formula & space group & functional & heat of formation [eV per atom] & measured \\
\hline
rock-salt GeTe & - & r2SCAN meta-GGA & 0.00 & GeTe (R3m): formation enthalpy = -49.5 kJ/mol, or -0.2565 eV/atom (powder, 298 K) \\
IrTeCl & P2/m, #10 & r2SCAN+rVV10 & -0.17 & - \\